In$_{2}$S$_{3}$ (indium sulfide) (space group Cm, No. 8), two-dimensional structure, 2-layer slab
functional: r²SCAN+D3(BJ)
remark: doubtful
electron affinity: 5.30 eV

In6Ga2TeSe7, sheet
functional: HSE
remark: doubtful
electron affinity: 4.00 eV

CaOCl, neutral V$_{\mathrm{Cl}}$ in a sheet, supercell of 24 atoms
functional: HISS
remark: doubtful
electron affinity: 4.17 eV

AlGa$_{3}$InP$_{5}$(010) slab (space group Cm, No. 8), 5.9 Å thick film
functional: HSE
electron affinity: 4.70 eV

Zn$_{3}$Sr$_{2}$O$_{5}$(010) slab (space group Immm, No. 71), 4.2 Å thick film
functional: vdW-DF3-opt1
electron affinity: 3.32 eV

CaZnOS (space group P63mc), (11-20) surface, 3.7 Å film
functional: HSE
electron affinity: 2.03 eV

Al$_{2}$Ga$_{3}$InAs$_{6}$(100) slab (space group C2, No. 5), 6.1 Å thick film
functional: HISS+SOC
electron affinity: 4.70 eV

CsBi2F7, (100) film, about 7 Å thick (on the ordered crystal's own axes), with H for the outermost F
functional: GGA-PBEsol
electron affinity: 2.97 eV

BiScSe$_{3}$(010) slab (space group P2$_{1}$/m, No. 11), 7.9 Å thick film
functional: r²SCAN
electron affinity: 4.15 eV

LaFeF6 (space group Fm-3m), (001) surface, 8.5 Å film
functional: r²SCAN
electron affinity: 5.54 eV

TaYN$_{2}$O(010) slab (space group Pmc2$_{1}$, No. 26), 12.2 Å thick film
functional: r²SCAN
electron affinity: 2.75 eV

Mg$_{5}$Se$_{4}$Te(100) slab (space group I$\bar{4}$m2, No. 119), 6.4 Å thick film
functional: HSE12s
electron affinity: 3.08 eV

Ra2AsI (space group R-3m), (11-20) surface, 9.8 Å film
functional: LDA
electron affinity: 2.56 eV

TlF$_{3}$ (thallium(III) fluoride) (space group Pnma, No. 62), (010)-oriented surface, 10.6 Å thick film
functional: GGA-PBEsol
electron affinity: 7.76 eV

Zn$_{2}$Mg$_{2}$Se$_{3}$Te(010) slab (space group Cm, No. 8), 6.3 Å thick film
functional: MS1
electron affinity: 3.14 eV

SrTe (strontium telluride) (space group P6$_{3}$/mmc, No. 194), (10$\bar{1}$0)-oriented surface, 8.0 Å thick film
functional: HISS+SOC
electron affinity: 2.76 eV
lab value: SrTe (Fm-3m): electron affinity 2.4 eV (temperature dependence of conductivity and thermionic emission)

VMg$_{2}$Br$_{6}$ (space group C2/m, No. 12), two-dimensional structure, 2-layer slab
functional: rev-vdW-DF2
electron affinity: 3.55 eV

BaMgBiH (space group P3m1), (11-20) surface, 12.0 Å film
functional: r²SCAN
electron affinity: 2.69 eV

CrNa$_{2}$F$_{4}$(010) slab (space group P2$_{1}$/c, No. 14), 18.7 Å thick film
functional: HSE
electron affinity: 1.03 eV

ZnAl$_{2}$Se$_{4}$ (zinc aluminum selenide) (space group I$\bar{4}$2m, No. 121), (101)-oriented surface, 9.7 Å thick film
functional: vdW-DF2
electron affinity: 4.32 eV

Al$_{2}$NP(11$\bar{2}$0) slab (space group R3m, No. 160), 6.9 Å thick film
functional: LAK
electron affinity: 3.54 eV

Sr2CN2F2 (space group P-3m1), (11-20) surface, 6.0 Å film
functional: r²SCAN+D4
electron affinity: 0.83 eV

AlCaSiH(11$\bar{2}$0) slab (space group P3m1, No. 156), 4.1 Å thick film
functional: HSE12
electron affinity: 3.22 eV

YbBr$_{2}$ (ytterbium(II) bromide) (space group Pnnm, No. 58), (010)-oriented surface, 10.1 Å thick film
functional: sX-LDA
remark: 4f levels left out
electron affinity: 3.14 eV